Simulation summary

crystal  space group  system  functional  remark  result  experiment
CoWF₆ (cobalt tungsten fluoride)  R-3, rhombohedral  -  r²SCAN  -  magnetic moment 0.12 μB/atom  -
CaFeOS  Cmc2₁, orthorhombic  -  MACE-MPA-0 (machine-learned potential)  -  volume per atom 18.7 Å3/atom  CaFeOS (P63mc): volume 17.29 Å³/atom (293 K, diffraction)
Ta₈CP₃  P422, tetragonal  -  SevenNet-l3i5 (machine-learned potential)  -  enthalpy of formation -0.53 eV per atom  -
rutile-type NiF₂  -  -  GGA-PBEsol  -  volume per atom 10.9 Å3/atom  volume 11.12 Å³/atom (diffraction)
TaAu intermetallic  P4/mmm, tetragonal  -  r²SCAN  -  C13 167.7 GPa; C33 312.9 GPa; C44 122.6 GPa; VRH Poisson's ratio 0.330; v_L (polycrystal) 4.199 km/s; aggregate shear-wave velocity V_S 2.114 km/s  -
Mn₂CoPt₂Pd₃ intermetallic  Amm2, orthorhombic  at 10 gigapascals  GGA-PBEsol  -  maximum distance from Pd to its first-shell neighbors 2.728 Å; volume strain ε_V -4.654 %  -
Ta₅Ni intermetallic  C2/m, monoclinic  -  GGA-PBEsol  -  electronic DOS in a window of about ±0.2 eV centered on the Fermi energy 0.893 states/eV per atom; energy relative to the P4/mmm phase 3.43 meV per atom  -
PtSn₂V₂S₁₀ (platinum tin vanadium sulfide)  P-3m1, trigonal  -  GAM  -  degree of spin polarisation around E_F 78.47 %; maximum local spin moment 1.517 μB  -
SrCuF₄ (strontium copper fluoride)  Cmcm, orthorhombic  -  PET-OMat-S (machine-learned potential)  without LO-TO splitting  highest Γ-point phonon frequency 486 1/cm  -
Ag₂SiSe₃  Cmc2₁, orthorhombic  -  r²SCAN  -  electron effective mass m* 0.15 m_0  -
Co₂PtPd intermetallic  P4/mmm, tetragonal  uniaxial strain ε = -1% along [001]  GGA-PBEsol  -  volume per atom 12.8 Å3/atom  -
K2CuAuCl6  I4/mmm  -  rSCAN  doubtful: it includes the strain energy of another functional's geometry  enthalpy of formation -1.24 eV per atom  -
Ga2AsBi  I-42d  -  PET-OMAD-S (machine-learned potential)  -  softest optical mode frequency at q = 0 (negative if unstable) 43.74 1/cm  -
Ca₂LaIr intermetallic  Cmcm, orthorhombic  -  SevenNet-0 (machine-learned potential)  -  G_Hill 12.04 GPa; Hill Young's modulus E_H 31.79 GPa; VRH Poisson's ratio 0.320; v_L (polycrystal) 2.905 km/s; aggregate shear-wave velocity V_S 1.495 km/s; θ_D from the mean sound velocity 157.5 K  -
La₂CuAu₃In₄ intermetallic  P-4m2, tetragonal  -  LDA  doubtful: it includes the strain energy of another functional's geometry  enthalpy of formation -0.51 eV per atom  -
Zr₄VCrN₆ (zirconium vanadium chromium nitride)  C2/m, monoclinic  -  MACE-MPA-0 (machine-learned potential)  -  volume per atom 11.3 Å3/atom  -
C7H3F2P  P21/m  -  rVV10  -  electron effective mass m* 2.46 m_0  -
PdCoFe4  P4/mmm  -  SevenNet-l3i5 (machine-learned potential)  doubtful: it relaxed to a cell whose proportions differ from the given one's by over 8%; without LO-TO splitting  highest Γ-point phonon frequency 336 1/cm  -
CoPd₂Zn intermetallic  P4mm, tetragonal  biaxial ε_∥ = +0.75%, (001) plane  LDA  -  magnetic moment 0.42 μB/atom  -
VRuCoSi3  Pmm2  -  r²SCAN  -  theoretical band-gap energy 0.00 eV  -
Lu₂BiO₂ (lutetium bismuth oxide)  I4/mmm, tetragonal  at 16 gigapascals  HSE  -  theoretical band-gap energy 0.00 eV  Lu2BiO2 (ThCr2Si2 type, I4/mmm) at ambient pressure: band gap 0 eV (a metal, no gap)
Co₂Cu₅Ni₅ intermetallic  C2/m, monoclinic  -  GGA-PBEsol  -  degree of spin polarisation around E_F -53.15 %; maximum local spin moment 1.728 μB  -
LiNbO3-type ZnGeO₃  -  -  MN12-SX  -  electron effective mass m* 0.21 m_0  -
MoGa  R-3m  -  vdW-DF-C09  -  theoretical band-gap energy 0.00 eV  -
La₂Zr₂O₇ pyrochlore  -  biaxial ε_∥ = +1.2%, (111) plane  GGA-PBEsol  -  elastic strain energy 3.914 meV per atom; ⟨σ_∥⟩ (tension positive) 3.646 GPa  -
TaCr2  P63/mmc  -  r²SCAN  -  electronic DOS in a window of about ±0.4 eV centered on the Fermi energy 0.880 states/eV per atom  -
Zr₂IrRu₃ intermetallic  R-3m, rhombohedral  biaxial ε_∥ = -0.75%, (0001) plane  PBEsol+DMFT  -  largest long-lived d-shell local moment in the paramagnetic state 0.179 μB; maximum instantaneous local moment of a d shell 1.561 μB; effective mass enhancement 1.165  -
Ni₂CoAl₃ intermetallic  Cmmm, orthorhombic  -  RPA@r2SCAN  -  enthalpy of formation -0.56 eV per atom  -
Fe₂NiPd intermetallic  P4/mmm, tetragonal  -  GGA-PBEsol  -  B_0 203 GPa  -
Pt₂TiTeSe₅  Cm, monoclinic  -  HSE  -  theoretical band-gap energy 0.00 eV  -
SbB4N5  I-4  -  GGA-PBEsol  -  calculated density 5.120 g/cm³; mean nearest-neighbour distance 1.642 Å; length of lattice vector a 6.095 Å; c 4.103 Å; Sb-site bond length averaged over the 4 nearest neighbours 2.176 Å  -
Ta₂SnS₄Se₂  P3m1, trigonal  biaxial ε_∥ = +1.2%, (0001) plane  r2SCAN+D3(BJ)  -  strain perpendicular to the (0001) plane -0.286 %  -